Compound, Symmetry, System, Functional, Remark, Result, lab value
WMo₃Ag₂Pt₂, "Pmm2, No. 25", -, rSCAN, -, N(E) within ~0.2 eV of E_F 0.501 states/eV per atom, -
Mn₂CoAgSb₂, "R3m, No. 160", on the lattice of Mn2CoCuSb2, GGA-PBE, -, average nearest-neighbor distance 2.473 angstrom; Ag-site bond length averaged over the 8 nearest neighbours 2.661 angstrom, -
SnHf₂SiO₈, "Pm, No. 6", -, GGA-PBEsol, -, E_f -2.9 eV per atom, -
MgHgZn2Te4, P-4m2, -1.5% uniaxial strain along [100], GGA-PBE, -, c 12.94 angstrom; crystallographic density D_x 5.573 g/cm3; average nearest-neighbor distance 2.723 angstrom; minimum first-shell distance around Zn 2.681 angstrom; longest Zn bond length in the first coordination shell 2.702 angstrom; mean strain normal to the load axis 0.439 %, -
ZnBi2PbO6, R3, -, GGA-PBEsol, -, mean atomic volume 14 Å³ per atom, -
Pd3Sn, Pmmn, +0.8% biaxial strain in the (100) plane, PET-OMat-S (machine-learned potential), -, elastic strain energy 1.429 meV atom⁻¹; average in-plane stress (σ_xx + σ_yy)/2 (tensile > 0) 1.691 GPa, -
AlB₅N₆, "R32, No. 155", +1% biaxial strain in the (0001) plane, GFN1-xTB (tight binding), -, mean atomic volume 10 Å³ per atom, -
Sb₃AgSn, "Cm, No. 8", -, GGA-PBE, -, calculated VBM–CBM gap 0.0 eV, -
Ga₄PAsSb₂, "Cm, No. 8", +0.8% biaxial strain in the (001) plane, HSE06, -, calculated minimum direct band gap 1.010 eV, -
GeSiN2O, Cc, +2% uniaxial strain along [010], HSE06@PBE, -, calculated VBM–CBM gap 5.4 eV, -
BiSbSe₂Te, "R3m, No. 160", -, PBE+D3(BJ), -, lattice constant a 4.168 angstrom; c 28.79 angstrom; crystallographic density D_x 7.085 g/cm3; average nearest-neighbor distance 2.907 angstrom, "a = 4.16, c = 29.41 Å (powder XRD of crushed crystals)"
VTaHfC₃, "P3m1, No. 156", -, PET-OMat-S (machine-learned potential), -, G_Hill 184.2 GPa; E_VRH 449.3 GPa; c11 501.9 GPa; c12 145.7 GPa; c13 156.3 GPa; c33 480.0 GPa, -
ZrPtS₄, "C2/m, No. 12", +1.6% uniaxial strain along [001], SCAN, -, average electron effective mass 0.40 mₑ, -
GaAlO₃, "R3c, No. 161", at 10 GPa, WC, -, average electron effective mass 0.35 mₑ, -
AlPS₄, "I222, No. 23", +1.6% biaxial strain in the (001) plane, r2SCAN+D3(BJ), -, elastic strain energy 2.299 meV atom⁻¹; average in-plane stress (σ_xx + σ_yy)/2 (tensile > 0) 0.983 GPa, -
Mg₂ZnO₃, "P3̄m1, No. 164", "+1.6% uniaxial strain along [0001], other dimensions held", GGA-PBEsol, -, static relative permittivity 16, -
RuCu₃, "Pmmm, No. 47", -, GGA-PBE, -, mean atomic volume 13 Å³ per atom, -
Ru₃NiSi₄, "Pm, No. 6", -, GGA-PBEsol, -, crystallographic density D_x 7.595 g/cm3; average nearest-neighbor distance 2.382 angstrom; lattice constant a 5.630 angstrom; unit-cell edge length b 2.953 angstrom; c 6.237 angstrom; lattice parameter β (conventional cell) 90.04 degrees, -
WMoO₆, "P2₁, No. 4", -, PBE0@PBE, -, calculated minimum direct band gap 3.550 eV, -
Ga₄PAs₃, "I4̄2m, No. 121", -3% biaxial strain in the (001) plane, GGA-PBE, -, average electron effective mass 0.04 mₑ, "GaP0.25As0.75 (alloy, F-43m): electron mass = 0.15 m_e (5.7e+18 carriers per cm³, 300 K, n-type, reflectivity and Faraday rotation)"
TlGaSSe, "P3m1, No. 156", +1.5% biaxial strain in the (0001) plane, PBE+D3(BJ), -, elastic strain energy 2.770 meV atom⁻¹; average in-plane stress (σ_xx + σ_yy)/2 (tensile > 0) 1.171 GPa, -
Ag₃Cu₃Al₂, "R3̄m, No. 166", -, GGA-PBE, doubtful: it includes the strain energy of another functional's geometry, E_f 0.0 eV per atom, -
ZrMoC2, R-3m, at 9 GPa, LDA, -, N(E) within ~0.2 eV of E_F 0.300 states/eV per atom; ⟨v_F⟩ 5.358 10⁵ m/s, -
Ag₃In₃SnSb, "Pm, No. 6", +1.2% biaxial strain in the (010) plane, r2SCAN+rVV10, doubtful, N(E) within ~0.2 eV of E_F 0.354 states/eV per atom, -